First-principles data

purple plague (AuAl2) was studied in PBEsol, where its density of states within about 0.2 eV of the Fermi level equals 0.304 states/eV per atom, its mean Fermi velocity equals 10.93 10⁵ m/s, its shear modulus (Hill average) equals 41.87 GPa, its Young's modulus (Hill average) equals 112.1 GPa, its elastic constant C11 equals 154.9 GPa and its elastic constant C12 equals 96.10 GPa.
Within vdW-DF-cx, ReSSe (space group P-6m2, no. 187) is found to have a density of states within about 0.2 eV of the Fermi level of 0.848 states/eV per atom.
Within PBE, ordered Si0.5Sn0.5 (space group I-4m2, no. 119) is found to have a density of states within about 0.2 eV of the Fermi level of 0.418 states/eV per atom and a mean Fermi velocity of 12.17 10⁵ m/s.
Within PBEsol, Sn2SiGe3 (space group Imm2, no. 44) (biaxially strained by -1% in the (001) plane) is found to have a density of states within about 0.2 eV of the Fermi level of 0.058 states/eV per atom, an energy relative to the unstrained cell of 1.804 meV/atom and a mean in-plane stress, positive in tension of -1.040 GPa.
Within optB88-vdW, the hafnium niobium molybdenum nitride HfNb2MoN4 (space group P2/m, no. 10) ((001) plane strained biaxially by +3%, remaining dimensions unchanged) is found to have a density of states within about 0.2 eV of the Fermi level of 0.327 states/eV per atom.
A sheet of VO2 was studied in LDA (VWN), where its density of states within about 0.2 eV of the Fermi level equals 0.682 states/eV per atom, its spin polarisation near the Fermi level equals -43.23 % and its largest spin moment on one atom equals 0.391 μB.
intermetallic ScMg (space group Pm-3m, no. 221) (lattice parameters set to ScAg values) was studied in PBE, where its density of states within about 0.2 eV of the Fermi level equals 1.161 states/eV per atom and its mean Fermi velocity equals 3.169 10⁵ m/s.
face-centered cubic cobalt was studied in PBEsol, where its density of states within about 0.2 eV of the Fermi level equals 1.188 states/eV per atom, its mean Fermi velocity equals 3.685 10⁵ m/s, its spin polarisation near the Fermi level equals -73.51 % and its largest spin moment on one atom equals 1.668 μB. Experimentally, Co (cubic close-packed (fcc), nanocrystalline, Fm-3m) has an ordered moment of 1.8 μB (film, 21.6 nm, for Co, 300 K, SQUID magnetometry).
Within PBEsol, the cobalt vanadium ruthenium oxide CoV2RuO6 (space group R3, no. 146) (biaxially strained by +1% in the (0001) plane) is found to have a density of states within about 0.2 eV of the Fermi level of 0.517 states/eV per atom, a spin polarisation near the Fermi level of 99.24 %, a largest spin moment on one atom of 1.015 μB, an energy relative to the unstrained cell of 1.107 meV/atom and a mean in-plane stress, positive in tension of 1.928 GPa.
TiFe (space group Pm-3m) (+3.6% biaxial strain in the (001) plane, other dimensions held) was studied in r²SCAN (remark: doubtful), where its density of states within about 0.2 eV of the Fermi level equals 0.195 states/eV per atom.
the tungsten molybdenum hafnium silicide W2MoHfSi5 (space group Cm, no. 8) was studied in WC, where its density of states within about 0.2 eV of the Fermi level equals 0.071 states/eV per atom.
Within LDA, TaW2Mo (space group Pmmm) is found to have a density of states within about 0.2 eV of the Fermi level of 0.408 states/eV per atom and a mean Fermi velocity of 7.849 10⁵ m/s.